At the rev-vdW-DF2 level, In on Mo's site in free-standing monolayer 2H-MoS2 (remark: such values missed their lab check) shows a transition level above valence band (+1/0) of 0.07 eV, a transition level below conduction band (+1/0) of 1.65 eV, a transition level relative to the vacuum level (+1/0) of -6.09 eV, a transition level above valence band (0/-1) of 1.02 eV, a transition level below conduction band (0/-1) of 0.70 eV and a transition level relative to the vacuum level (0/-1) of -5.14 eV.
According to r²SCAN, Lu-doped ZnO (P63mc, 2.78% of Zn sites substituted, 1.2×10²¹ cm⁻³) (periodic array of neutral dopants, at the undoped r2SCAN lattice, no spin-orbit coupling) (remark: not checked against measurements) has a Fermi level above the conduction band edge of 1.200 eV.
At the DLPNO-CCSD(T)/CBS//B3LYP-D4 plus ωB97M-V/SMD solvation level, the aqueous reaction with reactants HF and GeH2(SiH3)2 and products GeH2F(SiH3) and SiH4 (undissociated molecules at 1 mol/L in pure water, no explicit solvent) (remark: checked against only a few measurements; the continuum hydrates HF too weakly) shows a Gibbs energy of reaction at 25 °C of -23.0 kJ/mol.
At the transition-state theory with Eckart tunneling on r2SCAN-D4//ωB97X-D3(BJ) level, the gas-phase oxidative addition WCp2 + SiH4 → WH(SiH3)Cp2 (remark: the same calculation in ωB97M-V missed its lab check on rates; spin-contaminated; needs a change of spin, so may be far slower; may be far slower at low pressure; strong spin-orbit coupling is left out) shows a log10 of the rate constant in cm³ molecule⁻¹ s⁻¹ (100 °C, singlet path, high-pressure limit) of -17.4, a log10 of the rate constant in cm³ molecule⁻¹ s⁻¹ (200 °C, singlet path, high-pressure limit) of -16.5, a log10 of the rate constant in cm³ molecule⁻¹ s⁻¹ (300 °C, singlet path, high-pressure limit) of -15.8 and a log10 of the rate constant in cm³ molecule⁻¹ s⁻¹ (400 °C, singlet path, high-pressure limit) of -15.4.
At the rev-vdW-DF2 level, Cu4O3 in No. 70 (remark: open d shells are described poorly without a U) shows a volume of 12.1 Å³ per atom. Measurements on Cu4O3 (I41/amd) find a volume of 12.09 Å³/atom (diffraction).
According to r²SCAN, an In atom (neighbours O at 2.09, 2.13, 2.14, 2.18, 2.25 and 2.50 Å; nearest metal Ga at 3.04 Å; 3.87 Å from the defect) at an O vacancy (charge +1; the missing O was bonded to 1 In and 2 Ga; nearest metals Ga at 1.8 Å, Ga at 2.1 Å, In at 2.3 Å, In at 3.1 Å and In at 3.5 Å) in amorphous oxide of In and Ga in the atomic ratio 2:1 (remark: a learned potential made the glass; it may ionize in a larger cell; this form is never the stable one in HSE06) has a net s spin on the atom (in its PAW sphere) of 0.002 electrons, a net p spin on the atom (in its PAW sphere) of -0.001 electrons and a net d spin on the atom (in its PAW sphere) of 0.000 electrons.
According to r²SCAN, O on N's site next to interstitial F in wurtzite GaN in P63mc (charge 0, atom: Ga with 1 F at 1.89 Å and 3 N at 1.91 to 1.93 Å, 1.9 Å from the defect) has a Bader charge of Ga (ground state) of 1.68 e and a change in the Bader charge of Ga (from the perfect crystal) of 0.07 e.
At the r²SCAN level, a substitutional Si impurity at the Hf site neighboring a substitutional N impurity at the O site (SiHf–NO) in baddeleyite-type HfO2 (charge +3, at a 3-fold site of O, C1 symmetry, atom: the defect's N, with 2 O, 1 Si and 1 Hf as neighbours) shows a single-atom (Einstein) wavenumber (stiffest axis, with all other atoms held) of 839 cm-1, a single-atom (Einstein) wavenumber (middle axis, with all other atoms held) of 631 cm-1 and a single-atom (Einstein) wavenumber (softest axis, with all other atoms held) of 576 cm-1.
At the PBE0-D3(BJ) level, the gas-phase reaction HfF2Cl2 → HfF2Cl + Cl shows a Hf-Cl distance to the leaving ligand in the reactant of 2.317 Å, a total Wiberg-Mayer bond order to the leaving ligand of 1.04, a relaxed force constant of the bond that breaks of 257 N/m, a Bader charge on the leaving ligand in the reactant of -0.63 e and an electronic dissociation energy to unrelaxed fragments of 531 kJ/mol.
According to HSE06-D3(BJ)//r2SCAN+rVV10, the etch step (*O)3Si(CH3) + H2O(g) → (*O)2Si(CH3)(OH) + *OH (H2O breaking the Si-O back bond) on non-crystalline SiO2 carrying 4.1 Si-CH3 moieties per nm² (at the Si that starts bonded to O at 1.62, O at 1.64, O at 1.67 and C at 1.85 Å, whose 1.62 Å bond breaks, 1.45 nm² cell) (remark: r2SCAN+rVV10 missed its lab check on barriers; may include the release of crowding strain; one patch of a glass that a learned potential made; one site of one small amorphous model) has an activation barrier (from the adsorbed state) of 1.53 eV, a transition-state energy (relative to the separated reactants) of 1.19 eV and a reverse barrier of 0.87 eV.
According to HSE06-D3(BJ)//r2SCAN+rVV10, the reaction O-H* + AlMe3 → O-AlMe2* + CH4 (AlMe3 = trimethylaluminium) at a full inhibitor layer of aniline (bound by aniline + OH* → C6H6N* + H2O; 4.5 per nm²), less one molecule per cell, on amorphous Al2O3 film surface with an areal OH density of 7.2/nm² (1.11 nm² cell) (remark: not checked against measurements; one patch of a glass that a learned potential made; the slab has a lower form) has a transition-state energy (relative to the separated reactants) of 0.10 eV, an activation barrier (from the adsorbed state) of 1.09 eV, a shift of the transition-state energy by the inhibitor (inhibited less uninhibited surface, each at its best site) of 1.55 eV, a reaction energy (from the separated reactants to the adsorbed products) of -1.83 eV and a reaction energy (from the separated reactants to the separated products) of -2.04 eV.
At the r2SCAN+rVV10 level, the tetragonal (P42/nmc) phase of Hf0.5Zr0.5O2 doped with Y on 6.25% of cation sites, with 1.56% of the O sites vacant for charge compensation (clamped to the polar phase's (111) plane at -3% biaxial strain, in its own lowest orientation, one quasi-random Hf15Zr15Y2O63 cell) (remark: not checked against measurements; the tetragonal cell is distorted, and is tetragonal only on average) shows a shortest edge of the pseudocubic cell of 5.104 Å, a middle edge of the pseudocubic cell of 5.131 Å and a longest edge of the pseudocubic cell of 5.307 Å.
At the r2SCAN+rVV10//rev-vdW-DF2 level, the reaction HCl* → Cl* + H* on Al-terminated θ-CuAl2(001) precovered with 9.6 Cl per nm² (1.46 nm² cell) (remark: the same calculation in rev-vdW-DF2 missed its lab check on clean surfaces' barriers; the layer has a lower arrangement that the search missed; the surface itself rearranges; may include a further rebuilding of the surface; any barrier to entering the layer is left out) shows an energy of the transition state relative to the gas-phase reactant of 0.15 eV.
At the GGA-PBEsol level, C on Si sites of the (011) twin boundary in the C54 polymorph of TiSi2 (0.88 solute atoms per nm², with a the shortest axis and c the longest) (remark: not checked against measurements) shows a segregation energy from the same sort of site in bulk TiSi2 (negative if bound) (most stable site) of -0.78 eV.
According to transition-state theory on optB88-vdW//r2SCAN+rVV10, MoCl5 adsorbed on a full inhibitor layer of trichloro(propyl)silane (bound by Si(nPr)Cl3 → SiC3H7* + 3 Cl*; 2.0 per nm²), less one molecule per cell, on clean (110) surface of molybdenum (1.54 nm² cell) (remark: not checked against measurements; the inhibitors move aside, over an unknown barrier; the reference layer relaxed to a lower form; with estimated vibrations) has a Arrhenius activation energy of molecular desorption (400 °C) of 4.68 eV, a log10 of the rate constant of molecular desorption in s⁻¹ (250 °C) of -27.1, a log10 of the rate constant of molecular desorption in s⁻¹ (400 °C) of -17.0 and a log10 of the rate constant of molecular desorption in s⁻¹ (550 °C) of -10.6.
According to r2SCAN+rVV10//rev-vdW-DF2, surface-bound MoOBr on silicon-terminated Mo3Si(110) (remark: the same calculation in rev-vdW-DF2 missed its lab check) has an adsorption energy (negative if bound) of -5.16 eV and a formation energy (against Mo(s), HBr(g), H2O(g) and H2(g)) of -1.97 eV.
At the rev-vdW-DF2 level, the band of the rock of NH2 bonded to Si (the higher in wavenumber of 2 such; 4 modes per cell) at the reacting site after the step N-H* + MoF6 → N-MoF5* + HF on (0001)-oriented β-Si3N4 with 6.0 NH2 and 6.0 NH surface species per nm² (1.5 nm² cell) (remark: such values missed their lab check in r2SCAN+rVV10; the product may have lower forms) shows a harmonic wavenumber (intensity-weighted mean) of 868 cm-1.
At the RPBE//rev-vdW-DF2 level, MeCpH adsorbed on Sc/Si-terminated ScSi(010) (axes c < a < b) (MeCpH: 1-methylcyclopentadiene) (remark: the same calculation in rev-vdW-DF2 missed its lab check) shows an adsorption energy (negative if bound) of -0.23 eV and a formation energy (against CH4(g) and H2(g)) of 6.90 eV.
According to RPBE, Heusler Cu2HfAl (remark: not checked against measurements) has a Fermi surface area summed over both spins of 25.3 Å⁻², a mean Fermi velocity of 7.57 ×10⁵ m/s and a density of states at the Fermi level of 0.319 states/(eV atom).
According to r2SCAN ΔSCF on r2SCAN+rVV10 geometries, a surface In atom (bonded to 3 O, and to C of the adsorbate; 0.6 Å below the adsorbate-free surface's top heavy atom) beside reacted AlMe3 (split into C2H6Al (on O and Zn) and CH3 (on In)) on bare non-crystalline InGaZnO4 (coverage 0.86 per nm²) (remark: its lab check passed, but had no case like this; one small patch, and a learned potential made the glass; other products may be lower) has a core-level In 3d5/2 binding-energy shift (relative to the substrate's own line) of -0.31 eV, an initial-state part of the In 3d5/2 shift (relative to the substrate's own line) of -0.43 eV and a final-state (screening) part of the In 3d5/2 shift (relative to the substrate's own line) of 0.12 eV.
At the transition-state theory on ωB97M(2)//PBE0-D3(BJ) level, the gas-phase reaction SnCl3(NEtMe) → SnHCl3 + MeN=CHMe (remark: not checked against measurements) shows a log10 of the high-pressure rate constant in s⁻¹ (200 °C) of -11.9, a log10 of the high-pressure rate constant in s⁻¹ (300 °C) of -7.5 and a log10 of the high-pressure rate constant in s⁻¹ (400 °C) of -4.4.
According to HSE06+rVV10 on r2SCAN+rVV10 geometries, h-BN monolayer, free-standing, with a 21.8° tilt grain boundary of 5- and 7-membered rings with like-atom N-N bonds, and one Ti atom (where it lands from above, in a periodic sheet of 96 atoms) (remark: the cell has a second, opposite boundary) has a highest filled level relative to the vacuum (on the atom's side) of -3.44 eV and a lowest empty level relative to the vacuum (on the atom's side) of -2.11 eV.
At the harmonic transition-state theory on optB88-vdW//rev-vdW-DF2 level, CHCHCHCCHCHC(ads) → CCHCHCCHCHC(ads) + H(ads) on the Rh(211) surface (remark: the same calculation in rev-vdW-DF2 missed its lab check on barriers) shows a log10 of the forward rate constant in s⁻¹ (200 °C) of 12.5, a log10 of the forward rate constant in s⁻¹ (300 °C) of 12.6, a log10 of the forward rate constant in s⁻¹ (400 °C) of 12.7 and a log10 of the backward rate constant in s⁻¹ (300 °C, per site at unit coverages) of 6.9.
At the r²SCAN level, monoclinic (P21/c) Hf0.5Zr0.5O2 with La on 6.25% of the cation sites, Ce on 3.12% of the cation sites and compensating vacancies on 1.56% of the O sites (stress-free, one quasi-random Zr15Hf14La2CeO63 cell) (remark: not checked against measurements) shows a mean optical permittivity of 4.77.
At the PBE0-D3(BJ)/SMD//B3LYP-D4 level, Si(OSiH3)(OH)2–CH3 + F⁻(aq) (Si–C cleavage, low-k OSG cluster model) (3 further explicit waters, etchant at 1 mol/L, associative path) (remark: this method missed its lab check) shows a Gibbs energy barrier at 25 °C (largest rise from the reactants or any minimum reached first) of 163.1 kJ/mol and a log10 of the Eyring rate per bond in s⁻¹ (25 °C, 1 mol/L of etchant) of -15.8.
At the r²SCAN level, an In atom (bonded to 5 O; 2.70 Å from the defect) at interstitial H (charge -1; as H on metal; nearest metals Ga at 1.6 Å, Ga at 2.5 Å, In at 2.7 Å, Ga at 2.9 Å and Ga at 3.4 Å) in amorphous In-Ga-Zn oxide (In:Ga:Zn = 1:4:1) (remark: such values missed their lab check, which had only other elements; a learned potential made the glass; usually not the lowest form at this charge; the sign means little, as η is near 1) shows a quadrupole coupling C_Q of ¹¹⁵In of -277 MHz and a field-gradient asymmetry η of 0.91.
According to r2SCAN+rVV10, wurtzite GaN with 16.7% La on the cation sublattice ((0001) film at 0% biaxial strain, one quasi-random Ga40La8N48 cell, single domain) (remark: not checked against measurements) has an elastic constant C11 of 262 GPa, an elastic constant C12 of 128 GPa, an elastic constant C13 of 104 GPa, an elastic constant C33 of 289 GPa and an elastic constant C44 of 66 GPa.
At the PBE0-D3(BJ)/SMD//B3LYP-D4 with no outer waters level, the aqueous conversion of [MoO3F2(H2O)]²⁻ (distorted octahedral, singlet) to [MoO3F2]²⁻ (trigonal bipyramidal, singlet) (balanced by liquid water) (remark: not checked against measurements) shows a standard Gibbs energy change at 25 °C of -16.6 kJ/mol.
According to ωB97M-V/SMD//B3LYP-D4 with no outer waters and a literature proton hydration energy, the reaction [GeCl2(OH)2(H2O)](aq) ⇌ [GeCl2(OH)3]⁻(aq) + H⁺(aq) (remark: this method missed its lab check; the method's mean absolute error on like measurements is 4.1 log units) has a pKa at 25 °C of -4.1 and a standard Gibbs energy of reaction at 25 °C of -23.5 kJ/mol.
According to PBE0-D3(BJ)//ωB97X-D3(BJ), gaseous NbO(OMe)2 (name: dimethoxooxoniobium) (remark: not checked against measurements) has a vertical ionization energy of 7.42 eV, an adiabatic ionization energy of 7.09 eV, a vertical electron affinity of 0.59 eV, an adiabatic electron affinity of 0.73 eV and an anion vertical detachment energy of 0.80 eV.
According to r²SCAN, a N substitutional neighboring an As substitutional (NC–AsC) in diamond (C) (in its lowest form at each charge) (remark: the pair may not be bound) has a lowest principal value of the elastic dipole (positive if it expands the crystal) (charge +2, Fermi level at the valence band top) of 28.9 eV, a middle principal value of the elastic dipole (positive if it expands the crystal) (charge +2, Fermi level at the valence band top) of 32.2 eV and a highest principal value of the elastic dipole (positive if it expands the crystal) (charge +2, Fermi level at the valence band top) of 32.2 eV.
According to transition-state theory on PBE0-D3(BJ), the gas-phase reaction Al(iBu)3 + HF → Al(iBu)2F + isobutane (remark: not checked against measurements; the reactants first form a complex; the barrier from the reactants' complex may be much higher) has a log10 of the rate per molecule in s⁻¹ under 100 Pa of the co-reactant (200 °C) of 6.0, a log10 of the rate per molecule in s⁻¹ under 100 Pa of the co-reactant (300 °C) of 5.4 and a log10 of the rate per molecule in s⁻¹ under 100 Pa of the co-reactant (400 °C) of 5.1.